Calculated properties

According to HSE06, TiSiO<sub>4</sub> (space group F-43m) (in the GeSiO<sub>4</sub> lattice) has a calculated minimum direct band gap of 6.733 eV.
At the PBEsol level, Nb<sub>2</sub>WCrN<sub>4</sub> (space group Amm2) (biaxially strained by -2% in the (001) plane) shows an average volume per atom of 9.6 Å3/atom.
At the PBEsol level, Sr2ZrTiO6 (space group I4/m) (+3% biaxial strain in the (110) plane) (remark: doubtful) shows a directionally averaged hole effective mass (harmonic mean) of 1.815 m_0.
At the CHGNet 0.3.0 (machine-learned potential) level, FeIrNi2 (space group Pmm2) (at 12 GPa) shows an average volume per atom of 11.1 Å3/atom.
According to GFN1-xTB (tight binding), Ga<sub>6</sub>P<sub>5</sub>As (space group Cm) has an average volume per atom of 22.7 Å3/atom.
According to PBEsol, Sn<sub>5</sub>SSe<sub>2</sub>Te<sub>2</sub> (space group Imm2) has an average volume per atom of 27.7 Å3/atom.
At the r²SCAN level, Na4LiBr5 (space group I4/mmm) shows a minimum optical phonon frequency ω<sub>min</sub> at the Γ point (imaginary modes negative) of -75.65 1/cm.
According to PBEsol, CaCoOSe (space group Cmcm) has a D(E) averaged from about 0.2 eV below to about 0.2 eV above E<sub>F</sub> of 0.722 states/eV per atom, a spin polarization ratio near the Fermi energy of -19.61 % and a maximum spin magnetic moment on a single atom of 1.353 μB.
According to PBE+D3, Al<sub>4</sub>Te<sub>2</sub>SeS (space group P3m1) has a calculated minimum direct band gap of 1.289 eV.
At the PBE level, Ti<sub>2</sub>CdPb (space group Pmmm) (biaxially strained by -0.75% in the (001) plane) shows a minimum optical phonon frequency ω<sub>min</sub> at the Γ point (imaginary modes negative) of 68.89 1/cm.
According to LDA, YSi2VO8 (space group I-4m2) has an electron effective mass of 2.67 m_0.
According to PBE, Co<sub>2</sub>AlNi (space group Pmmm) has a D(E) averaged from about 0.2 eV below to about 0.2 eV above E<sub>F</sub> of 1.292 states/eV per atom, a Fermi velocity averaged over the Fermi surface of 1.982 10⁵ m/s, a spin polarization ratio near the Fermi energy of -70.62 %, a maximum spin magnetic moment on a single atom of 1.116 μB, a direction-averaged Drude plasma frequency of 4.795 eV and a direction-averaged ρλ of 8.077 10⁻¹⁶ Ω m².
According to MACE-MPA-0 (machine-learned potential), Ti<sub>4</sub>Ga<sub>3</sub>Al (space group Pmmm) has a bulk modulus K of 123 GPa.
According to r²SCAN, CdZnS<sub>2</sub> (space group P-4m2) (in the CdZnSe<sub>2</sub> lattice) (remark: without LO-TO splitting) has a highest Γ-point phonon frequency of 256 1/cm.
According to PBE, rhombohedral Sb (uniaxial ε_[0001] = +1.5%, ε<sub>⊥</sub> = 0) has a minimum optical phonon frequency ω<sub>min</sub> at the Γ point (imaginary modes negative) of 108.3 1/cm.
According to HSE06, CrHfN<sub>2</sub> (space group P4/mmm) has a magnetization M of 0.74 μB/atom.
According to LDA, LaYLu<sub>2</sub>O<sub>6</sub> (space group P-3m1) (remark: doubtful) has a directionally averaged hole effective mass (harmonic mean) of 1.242 m_0.
According to optB86b-vdW, SiGe (space group P63/mmc) has a Fermi velocity averaged over the Fermi surface of 11.66 10⁵ m/s.
According to MACE-MPA-0 (machine-learned potential), rutile TiO<sub>2</sub> (biaxially strained by +1.5% in the (001) plane) has an average volume per atom of 10.9 Å3/atom. Measurements on unstrained TiO2 (P42/mnm) find a volume of 10.40 Å³/atom (diffraction).
According to PET-OMat-S (machine-learned potential), cubic ErNi4Ag (space group F-43m, cubic) (biaxially strained by -1.5% in the (001) plane, cell otherwise fixed) has a strain energy of 6.434 meV/atom and a mean in-plane normal stress in the tension-positive convention of -5.138 GPa.
According to rev-vdW-DF2, SnMoS<sub>2</sub>Se<sub>2</sub> (space group R3m) has a D(E) averaged from about 0.2 eV below to about 0.2 eV above E<sub>F</sub> of 0.277 states/eV per atom.
At the PBE+D3(BJ) level, Pt<sub>5</sub>SSe<sub>5</sub>Te<sub>4</sub> (space group P3m1) (biaxially strained by -2% in the (0001) plane) shows an average volume per atom of 20.9 Å3/atom.
At the PBE level, CrFeB<sub>8</sub> (space group P2/m) (uniaxial ε_[100] = +3%, ε<sub>⊥</sub> = 0) shows a D(E) averaged from about 0.2 eV below to about 0.2 eV above E<sub>F</sub> of 0.226 states/eV per atom.
At the PBE level, AlB<sub>5</sub>P<sub>6</sub> (space group Cm) (-1.6% [100] uniaxial strain) shows an electron effective mass of 0.31 m_0.
At the PBEsol level, AuGa<sub>2</sub> (space group P-3m1) shows a bulk modulus K of 81 GPa.
According to PBEsol, rock-salt ScN (in the HfN lattice) (remark: without LO-TO splitting) has a highest Γ-point phonon frequency of 293 1/cm. In the lab, ScN (Fm-3m) shows a highest zone-centre phonon of 340.7 cm⁻¹ (film, spectroscopic ellipsometry).
According to GLLB-SC, MgO (space group Fm-3m) has a directionally averaged hole effective mass (harmonic mean) of 1.065 m_0.
According to LDA, Co<sub>2</sub>MoVP<sub>4</sub> (space group P-6m2) has a ΔE<sub>f</sub> of -0.79 eV atom⁻¹.
At the PBEsol level, MgCdSn4O6 (space group P3m1) shows an average volume per atom of 16.8 Å3/atom.
At the r²SCAN level, InSr<sub>2</sub>NbO<sub>6</sub> (space group P4/mmm) shows a calculated minimum direct band gap of 2.128 eV.
At the PBE level, MgScGaO<sub>4</sub> (space group R3m) (+4.5% [0001] uniaxial strain) shows an average transverse strain of -1.175 %.
At the HSE03 level, a freestanding sheet of InGaSe<sub>2</sub> shows a calculated band gap of 2.58 eV.